First-principles data

Experimentally, CdS (F-43m) has a volume of 24.81 Å³/atom (diffraction). Calculations on rock-salt CdS (Fm-3m) with DFT-PBE yield a volume of 20.7 Å³ per atom.